Computed values

[GFN1-xTB (tight binding)] tungsten disulfide (space group P6₃/mmc), under biaxial strain of +1.2% in the (0001) plane (remark: without LO-TO splitting): top optical phonon = 442 cm⁻¹ [lab value: WS2 (P63/mmc): highest zone-centre phonon = 438 cm⁻¹ (at 300 K, by infrared reflectance, on a pressed pellet)]
[PBE+D3(BJ)] Ga2TeSe (space group P-6m2), +2.4% biaxial strain in the (0001) plane, other dimensions held (remark: without LO-TO splitting): top optical phonon = 282 cm⁻¹
[DFT (r2SCAN)] PbSiGe₂ (space group P4̄m2) (remark: without LO-TO splitting): top optical phonon = 359 cm⁻¹
[DFT (r2SCAN)] Cs₂RbTaSe₈ (space group I4̄2m) (remark: without LO-TO splitting): top optical phonon = 299 cm⁻¹